Simulation summary

We ran GW (G₀W₀@LDA) on 3C-carborundum (space group F4̄3m) and found that its calculated smallest direct gap is 5.713 eV. Experimentally, SiC (F-43m) has a smallest direct gap of 6.0 eV (cubic, 300 K). When TiZrO₄ (space group P4̄m2) is calculated with PBE, the volume is 10.9 Å³ per atom. We ran PET-OMAD-S (machine-learned potential) on YScAl₂N₄ (space group Pmm2) (ε_biax = -2.25% in the (100) plane) and found that its volume is 10.3 Å³ per atom. We ran PET-OMAD-S (machine-learned potential) on PtAu (space group P4/mmm) (ε_biax = -1% in the (110) plane) and found that its volume is 15.8 Å³ per atom. When orthorhombic perovskite barium titanium oxide is calculated with PBEsol, the lattice constant a is 3.954 Å, the lattice constant b is 5.655 Å, the lattice constant c is 5.672 Å, the density is 6.106 g/cm³, the mean distance to the nearest neighbour is 2.072 Å and the shortest distance from Ba to its first shell of neighbours is 2.753 Å. When it is measured, a = 3.99, b = 5.669, c = 5.682 Å (diffraction, on the paper's own axes). When BaTiO3 (P4mm) is measured, the density is 5.9 g/cm³ (single crystal, given as specific gravity). When In2Ga2P3Sb (space group Pm) (on the lattice of In2Ga2As3Sb) is calculated with PBEsol, the mean distance to the nearest neighbour is 2.515 Å and the mean distance from the P site to its 4 nearest neighbours is 2.539 Å. When silicon dioxide (space group P6₃22) (ε_biax = +1.5% in the (112̄0) plane) is calculated with r2SCAN, the volume is 16.1 Å³ per atom. When unstrained SiO2 (P3221) is measured, the volume is 12.55 Å³/atom (diffraction). When L10 VIr (space group P4/mmm) ((001) biaxial strain, ε∥ = +1.5%, ε⊥ = 0) is calculated with PET-OMat-S (machine-learned potential) (remark: without LO-TO splitting), the highest zone-center phonon is 200 cm⁻¹. We ran PET-MAD-S 1.6 (machine-learned potential) on yttrium monoaluminate (space group R3̄c) (ε_biax = +1.5% in the (0001) plane) and found that its volume is 10.4 Å³ per atom. Experimentally, unstrained YAlO3 (P63/mmc) has a volume of 12.34 Å³/atom (diffraction). When TaPbSe₂ (space group P6̄m2) is calculated with r2SCAN, the volume is 24.5 Å³ per atom. Experimentally, it has a volume of 23.96 Å³/atom (diffraction). We ran r2SCAN on MnBi₂Te₄ (space group R3̄m) and found that its largest spin moment on one atom is 4.345 μB. In experiments on MnBi2Te4 (R-3m), the ordered moment is 4.04 μB (for Mn, 10 K, neutron powder diffraction). We ran PBE on Ti₄Si₃Ge (space group P2/m) and found that its density of states within about 0.2 eV of the Fermi level is 0.533 states/eV per atom, its shear modulus (Hill average) is 56.10 GPa, its Young's modulus (Hill average) is 146.5 GPa, its Poisson's ratio (Hill average) is 0.306, its longitudinal speed of sound in a polycrystal is 6.466 km/s and its transverse speed of sound in a polycrystal is 3.420 km/s. When titania (space group P3₁21) (at the lattice parameters of GeO₂) is calculated with r2SCAN+D3(BJ)-ATM, the mean electronic relative permittivity is 4.271, the long-wavelength refractive index (mean over directions) is 2.067 and the birefringence (extraordinary less ordinary index) is 0.092. When unstrained TiO2 (phase not stated) is measured, the refractive index is 2.9 (at 488 nm, 298 K) and the size of the birefringence is 0.287 (single crystal). When unstrained TiO2 (rutile, P42/mnm) is measured, the electronic permittivity is 7. When a free-standing 2D crystal of Cr₂I₂ClBr₃ (+0.5% equibiaxial in-plane strain) is calculated with HSE06, the magnetic moment is 0.75 μB per atom. We ran r2SCAN on a free-standing 2D crystal of W₃S₅Se (+2.25% uniaxial strain along the shortest lattice vector) (remark: doubtful) and found that its hole mass (harmonic mean over directions) is 1.997 m_e. When GdFe5Ge7 (space group Imm2) is calculated with PBE+U, the magnetic moment is 0.03 μB per atom. When Mn₃ZnF₈ (space group P4̄2m) (+1.2% [001] uniaxial strain) is calculated with SevenNet-0 (machine-learned potential), the energy relative to the unstrained cell is 0.499 meV/atom and the uniaxial stress, positive in tension is 1.050 GPa. We ran r2SCAN on SnPbSi₂Ge₄ (space group I4̄) (ε_biax = +2% in the (001) plane) and found that its volume is 25.8 Å³ per atom. We ran PBE+D3(BJ) on Sn₃SSe₅ (space group P3m1) and found that its density is 5.792 g/cm³, its mean distance to the nearest neighbour is 2.697 Å, its lattice constant a is 3.806 Å, its lattice constant c is 17.90 Å and its mean distance from the Sn site to its 6 nearest neighbours is 2.702 Å. When wurtzite cadmium(II) sulfide (space group P6₃mc) is calculated with PBEsol, the lattice constant a is 4.124 Å, the lattice constant c is 6.710 Å, the density is 4.855 g/cm³, the mean distance to the nearest neighbour is 2.521 Å, the shortest distance from S to its first shell of neighbours is 2.521 Å and the longest distance from S to its first shell of neighbours is 2.527 Å. As measured, it has a = 4.14, c = 6.75 Å (wurtzite) and a density of 4.82 g/cm³ (hexagonal, 298 K). We ran r2SCAN on ZrSi7C8 (space group Pm) and found that its formation energy is -0.24 eV per atom. We ran PBE on Fe₇Co (space group Im3̄m) (-3% [110] uniaxial strain) and found that its magnetic moment is 2.28 μB per atom. When W₂SeTe₃ (space group P3̄m1) (P3̄m1-type order, 5% pairs of dissimilar atoms) is calculated with PBE+D3(BJ), the density is 9.933 g/cm³, the mean distance to the nearest neighbour is 2.665 Å, the lattice constant a is 3.443 Å and the lattice constant c is 27.02 Å. When CuNiNbO₄ (space group P4₁22) is calculated with r2SCAN, the largest spin moment on one atom is 1.670 μB.